First-principles data

tetragonal Be1 Se2 Zn1 [I4̄2d]; r²SCAN; κL along a at 300 K (BTE, r2SCAN) 17.78 W m-1 K-1; κL along b at 300 K (r2SCAN, phonon BTE) 17.78 W m-1 K-1; lattice thermal conductivity along the c axis at 300 K (BTE, r2SCAN) 18.13 W m-1 K-1; phonon mean free path at which the normalized cumulative κL reaches 0.5 (BTE with r2SCAN, T = 300 K) 171.1 nm; isotope-pure κph at T = 300 K, averaged over directions (BTE, r2SCAN) 19.16 W m-1 K-1; four-phonon scattering rate of heat-carrying phonons normalized to their total rate at 300 K (Boltzmann equation, r2SCAN functional) 7.5 %
orthorhombic Ge2 Ni1 Y3 [Pnma]; r²SCAN+rVV10, with independent particles; optical constant k of the film at 193 nm 2.15; thin-film refractive index (n) at λ = 193 nm 1.64
monoclinic N5 Zr6 [C2/m]; r²SCAN; enthalpy of formation -1.8 eV atom⁻¹
trigonal As4 Ba1 Mg5 [P3̄m1]; r²SCAN+rVV10; elastic shear modulus 29 GPa; tensile modulus 74 GPa
rhombohedral As1 In1 Te1 Zn1 [R3m], (112̄0) slab; r²SCAN; ionization energy 5.3 eV
monoclinic Ca1 Cr1 La1 O6 Ti1 [P2₁]; r²SCAN+U; elastic shear modulus 103 GPa; tensile modulus 262 GPa
orthorhombic Ir2 Y1 Zr3 [Pmc2₁]; r²SCAN; calculated band gap 0.0 eV
rhombohedral N3 Sc2 Ti2 [R3̄m]; r²SCAN; enthalpy of formation -1.8 eV atom⁻¹
cubic Ba3 Nb4 O12 [Im3̄m]; r²SCAN; phonon-limited resistivity at 300 K along the most conductive direction (r2SCAN, with any spin-orbit correction) 19.03 micro-ohm cm
tetragonal O4 Se1 Sr1 [I4₁/a]; HSE06; calculated min. direct gap 6.00 eV
2H-AgAlO₂, (213̄0) slab; r²SCAN; surface energy 1.3 J/m2
tetragonal Fe2 Ga3 Mn4 [I4/mmm]; r²SCAN; largest atomic magnetic moment 3.66 μ_B; saturation magnetization 0.00 T; magnitude of the spin polarization at the Fermi level 0.00 %; energy of the lowest non-ferromagnetic order relative to the ferromagnetic state -77 meV per magnetic atom
orthorhombic Al6 Cu6 Tb1 [Immm]; r²SCAN (remark: 4f levels left out); calculated band gap 0.0 eV
monoclinic Ga8 O19 Ra8 [C2/m]; r²SCAN; net magnetic moment μ 0.0 μ_B/atom
cubic Al6 O12 Se1 Sr4 [I4̄3m]; the Bethe-Salpeter equation (on r²SCAN's bands); BSE binding energy of the lowest singlet exciton 0.831 eV; singlet–triplet energy gap ΔEST 251.7 meV; lowest bright exciton oscillator strength for optimally polarised light 1.34 per nm³; total oscillator strength density of the lowest-lying bright exciton 1.34 per nm³; offset above S1 of the lowest singlet exciton that is not optically dark 0.000 meV; E(first bright exciton) − E(S1) 0.000 meV
Cr3Si-type Mo₃Os; r²SCAN; volume 15 Å³ per atom [measured: volume = 15.34 Å³/atom (diffraction)]